Formula; Symmetry; Case; Functional; Remark; V/N [Å^3/atom]; lab value
Sr2AgAs; Fm-3m; -; r²SCAN; -; 28.1; -
Al4RuTi; No. 38; -; LDA; -; 14.4; -
Ga4Au2Sc; No. 166; -; HSE12s; -; 18.1; -
Sn2PbTe2Se; No. 5; -; r²SCAN; doubtful: the cells may differ in a second way, such as a distortion that only some of them made, so their differences needn't come from the stated change; 32.1; -
Zn2ZrO4; Fd-3m; -; vdW-DF3-opt2; -; 11.8; -
K2HSI; No. 11; -; r²SCAN; -; 31.6; -
Zr3Si3N8; No. 166; -; r2SCAN+rVV10; -; 10.9; -
Zn2Pd2La4BC; No. 139; -; PBEsol; -; 22.4; -
MnP-type PdSi; -; under biaxial strain of -2.4% in the (100) plane; r²SCAN; -; 14.5; unstrained PdSi (Pnma): volume = 14.51 Å³/atom (diffraction)
Te2Se; No. 160; under biaxial strain of -1% in the (0001) plane; MACE-MPA-0+D3(BJ) (machine-learned potential); -; 29.0; -
SnCdCu2S2Se2; No. 5; -; PBEsol; -; 22.3; -
ordered LiI0.25Cl0.25Br0.5; No. 82; -; vdW-DF-cx; -; 26.5; -
SrCs2Cl4; No. 139; -; PBEsol+D3; -; 37.4; -
PbCdK2O4; No. 121; -; PBEsol; -; 19.4; -
PbMg2SiSb4; No. 82; -; PET-OMat-S (machine-learned potential); -; 34.1; -
Zr3HfCN3; No. 156; -; SevenNet-l3i5 (machine-learned potential); -; 12.4; -
CaO2; No. 71; -; HISS; -; 12.6; -
CuMo3; No. 71; -; LDA; -; 14.3; -
TiZrAs; No. 139; at a pressure of 5 GPa; r2SCAN+SOC; -; 17.1; -
MgAs2O6; No. 162; uniaxial strain ∥ [11-20]: -0.8%; SevenNet-l3i5 (machine-learned potential); -; 10.4; -
Zn2Pd3CdMg2; No. 71; -; r²SCAN; -; 15.6; -
ScYNa2SeS3; No. 6; -; PBEsol; -; 21.6; -
Al2IrW3Ta2; No. 99; -; PBEsol; -; 15.7; -
TlCuI4; No. 82; -; N12; doubtful: it relaxed to a cell whose proportions differ from the given one's by over 8%; 51.3; -